Calculated properties

compound & symmetry & system & functional & remark & result & lab value \\
\hline
ordered BeSiAs0.5P1.5 & C2 & Rh substituting for Si & the study of a defect (r²SCAN, against HSE06's band edges) & - & defect's formation energy in mid-gap, under the growth that favours it 2.16 eV; defect's formation energy in mid-gap on its cheapest site, under the growth that favours it 2.16 eV & - \\
La2Ta2(TeO4)(PO4)4(SO4) & P1 & - & HSEsol & - & formation energy -2.46 eV per atom & - \\
CuNiMnO4 & P4322 & - & r²SCAN+U & - & shear modulus 66 GPa; Young's modulus 176 GPa & - \\
Zr7TiO8Se8 & R3 & - & r²SCANh & - & formation energy -2.60 eV per atom & - \\
Al2SeS2 & I4_1md & - & an optimally tuned hybrid (PBE-based, with a spin-orbit correction) & - & calculated excess of the least direct gap over the band gap, by the optimally tuned hybrid 0.09 eV & - \\
PtSnO4 & I41md & - & DD-r²SCANH with spin-orbit coupling & - & calculated band gap 2.75 eV & - \\
LiPrP & P4/nmm & - & r²SCAN+rVV10 & - & volume 19.9 Å³ per atom & - \\
MnCo3Ge2 & P-3m1 & - & r2SCAN meta-GGA & - & largest atomic moment 3.33 μB; magnetisation 1.02 T; size of the spin polarisation at Fermi level 58 %; lead of parallel spins over the best other order 17 meV per magnetic atom & - \\
Cr3Si & Pm-3n & (100) surface & r2SCAN meta-GGA & - & work function 4.12 eV & Cr3Si (phase not stated): work function = 3.23 eV (1400 K, thermionic emission) \\
Ba8Ti3Nb4O24(11-20) surface & P3m1 & - & G₀W₀@r²SCAN, with the vacuum from r²SCAN & a learned potential puts a cut that couldn't be used 0.31 J/m² lower & electron affinity by G0W0 at the most stable face 3.20 eV; ionisation energy by G0W0 at the most stable face 7.03 eV & - \\
BaWTeO5F2 & P2_1/c & - & r²SCAN+rVV10 & - & shear modulus 24 GPa; Young's modulus 62 GPa & - \\
ordered Sn0.125Ge0.875 & P-43m & - & BEEF-vdW & - & magnetic moment 0.00 μB per atom & - \\
ordered In2Se0.5S2.5 & Imma & - & a fit to the RPA's screening (on r²SCAN's bands) & - & inverse range of the screening 1.23 Å⁻¹ & - \\
Y12Ni6Sb & Im-3 & - & r2SCAN meta-GGA & - & volume 24.3 Å³ per atom & - \\
ZrRuSi(10-11) surface & P-62m & - & r2SCAN meta-GGA & - & work function 3.60 eV & - \\
Sm2Co5Ga2(0001) surface & R-3m & - & r2SCAN meta-GGA & - & surface energy 1.39 J/m² & - \\
Ca7Ru16VO48 & P-31m & - & r2SCAN meta-GGA & - & calculated band gap 0.28 eV & - \\
Al8Ge & I4/mmm & interstitial Cl & r2SCAN meta-GGA & sensitive to the k-mesh & binding energy of one added Cl atom -1.98 eV & - \\
ordered Ga0.0625Al0.9375SbO3 & R3 & - & HSE06 hybrid DFT & - & calculated band gap 3.87 eV & - \\
BaZrO3 & I4/mcm & - & r²SCAN+rVV10 & - & formation energy -3.67 eV per atom & BaZrO3 (Pm-3m): formation enthalpy = -1780 kJ/mol (298 K, Barin's thermochemical tables) \\
MnIr2 & Cmmm & (111) surface & r2SCAN meta-GGA & - & surface energy 2.62 J/m² & - \\
ZrV3C & Pnma & - & r2SCAN meta-GGA & - & elongation of the equilibrium shape 1.12; flatness of the equilibrium shape 1.031; share of the equilibrium shape on its main form of face 35 %; mean surface energy of the equilibrium shape 2.45 J/m²; formation energy of a 5 nm particle -0.062 eV per atom; sphericity of the equilibrium shape 0.94 & - \\
Ca2PN3 & Cmce & gap: HSE06, wavelength: 589, thickness: 500 & r2SCAN meta-GGA & - & calculated Kane energy of the transition across the least direct gap 0.00 eV & - \\
rock-salt LaSe & Fm-3m & (100) surface & r²SCAN+rVV10 & - & work function 2.41 eV & - \\
CdGa2SnAs4 & I-42m & - & r2SCAN meta-GGA & - & electronic permittivity by r2SCAN 13.61 & - \\
Ni2TiTe3 & P2_1/m & - & r²SCAN+rVV10 & - & calculated band gap 0.00 eV & - \\
Cr3RhN & Pm-3m & spin-unpolarized & r2SCAN meta-GGA & - & density 8.37 g/cm³; cohesive energy 4.22 eV/atom; states at Fermi level 1.385 per eV per atom & - \\
RbKO & R-3m & - & vdW-DF3-opt2 & - & volume 23.3 Å³ per atom & - \\
CuGe2Sb3 & Cc & (13-1) surface & r2SCAN meta-GGA & - & surface energy 0.56 J/m² & - \\
CaGeN2 & I-42d & - & r²SCAN with spin-orbit coupling & - & share of Rashba's pattern in the conduction edge's spins in r2SCAN 0.00 %; valley splitting of the valence edge in r2SCAN 0.000 meV & - \\
BaLa2O4(010) surface & Pnma & - & the study of adsorption in HSE06 (starting from r²SCAN's structures) & - & adsorption energy of F by HSE06 -0.271 eV & - \\
CaTi2SnO6 & Amm2 & - & DD-RSH-CAM with spin-orbit coupling & - & calculated excess of the least direct gap over the band gap by DD-RSH-CAM 0.00 eV & - \\